Computed values

PdSnSe₄ (space group C2/m) by vdW-DF2 -> formation enthalpy -0.25 eV/atom
Cu₂GaBiO₆ (space group R3) by r2SCAN -> formation enthalpy -1.01 eV/atom
SrCaS4 (space group P2/c) by SOGGA -> formation enthalpy -1.36 eV/atom
Zn₂SnSiSb₃P (space group P1) by HSE06 -> formation enthalpy -0.11 eV/atom
MgCd₃SeTe₃ (space group R3m) by r2SCAN -> formation enthalpy -0.75 eV/atom
ZrHfGeS₆ (space group P3m1) by r²SCAN+rVV10 -> formation enthalpy -1.35 eV/atom
Zr8AgAuGa2 (space group P422) by HSE06 -> formation enthalpy -0.31 eV/atom
CdIn₂PbO₆ (space group R3̄) by optB88-vdW (remark: doubtful: it includes the strain energy of another functional's geometry) -> formation enthalpy -1.40 eV/atom
Zn₅S₄Te (space group R3m) by SCAN+rVV10 -> formation enthalpy -0.82 eV/atom
ZrSn₃S₈ (space group R3̄m) by BLYP -> formation enthalpy -0.59 eV/atom
A15 Nb₃Sn (space group Pm3̄n) by PBEsol -> formation enthalpy -0.22 eV/atom; vs experimental value: NbSn0.3333 (alloy, Pm-3n): formation enthalpy = -21.59 kJ/mol (298 K, Knudsen effusion mass spectrometry at high temperature)
K₂SICl₃Br₂ (space group Fmm2) by PBEsol+D3(BJ) (remark: doubtful: it includes the strain energy of another functional's geometry) -> formation enthalpy -1.14 eV/atom
In₂Ga₃P₃O₃ (space group Pmm2) by MACE-MPA-0 (machine-learned potential) -> formation enthalpy -0.86 eV/atom
CsNaMoCl₆ (space group P312) by r²SCAN+rVV10 -> formation enthalpy -1.66 eV/atom
MgPbGeO4 (space group Pmc21) by r2SCAN -> formation enthalpy -1.42 eV/atom
Ga5N2P2Sb (space group R3m) by N12 -> formation enthalpy -0.04 eV/atom
Sb₄Se₄BrCl₃ (space group P3m1) by rVV10 -> formation enthalpy -0.61 eV/atom
ScPt6Cu (space group P4/mmm) by r2SCAN -> formation enthalpy -0.62 eV/atom
fluorite-type PtSn₂ (space group Fm3̄m) by rMS-RPBEl -> formation enthalpy -0.51 eV/atom
AgSn2 (space group Pnnm) by PBEsol -> formation enthalpy 0.06 eV/atom
Au₂SnSb (space group R3m) by HSE06 (remark: doubtful: it includes the strain energy of another functional's geometry) -> formation enthalpy 0.01 eV/atom
Y₂Al (space group I4/mcm) by PBEsol -> formation enthalpy -0.22 eV/atom
PtGe (space group P213) by LDA -> formation enthalpy -0.32 eV/atom; vs experimental value: PtGe (Pnma): formation enthalpy = -90.79 kJ/mol (direct synthesis calorimetry)
LiYSSe (space group R3m) by r2SCAN -> formation enthalpy -2.06 eV/atom